Within HSE06 hybrid DFT, BaCu$_2$HfS$_4$ (I222, No. 23) (in the BaCu$_2$HfSe$_4$ lattice) is found to have a calculated direct gap E$_g$,dir of 2.797 eV. Within DFT-LDA, NaScPb2O6 (R3) (+1% biaxial strain in the (10-10) plane) is found to have a calculated direct gap E$_g$,dir of 1.044 eV. Within r2SCAN meta-GGA, Hg$_2$Mg$_3$Te$_5$ (R3m, No. 160) is found to have a calculated direct gap E$_g$,dir of 0.792 eV. Al$_4$As$_3$Ga$_2$N$_3$ (Pmm2, No. 25) was studied in HSE06 hybrid DFT (remark: doubtful), where its calculated direct gap E$_g$,dir equals 0.392 eV. Ca$_3$F$_2$Sn (Cmcm, No. 63) (biaxial ε$_∥$ = +0.8%, (001) plane) was studied in HSE06 hybrid DFT, where its calculated direct gap E$_g$,dir equals 1.527 eV. CdIn$_4$O$_8$Zn (R3m, No. 160) was studied in N12-SX, where its calculated direct gap E$_g$,dir equals 2.138 eV. In3AlAs3Sb (Pm) was studied in HSE06 hybrid DFT, where its calculated direct gap E$_g$,dir equals 0.316 eV and its directionally averaged hole effective mass (harmonic mean) equals 0.092 m_0. Within HSE06 hybrid DFT, Cs$_3$KLi$_2$P$_2$ (Pm, No. 6) is found to have a calculated direct gap E$_g$,dir of 1.621 eV. Experimentally, unstrained Ba2O5W (Pnma) has a band gap of 3.9 eV (powder, UV-vis diffuse reflectance). Ba$_2$O$_5$W (Pnma, No. 62) (uniaxially strained by +3% along [001]) was studied in HSE06 hybrid DFT, where its calculated direct gap E$_g$,dir equals 4.313 eV. MoWSe6 (P4/n) was studied in HSE06 hybrid DFT, where its calculated direct gap E$_g$,dir equals 1.322 eV. NaGaAs (C2/m) (-3% biaxial strain in the (001) plane) was studied in WC, where its calculated direct gap E$_g$,dir equals 0.557 eV. Within r2SCANh, O$_9$W$_2$Y$_2$ (P$\bar{1}$, No. 2) is found to have a calculated direct gap E$_g$,dir of 4.218 eV.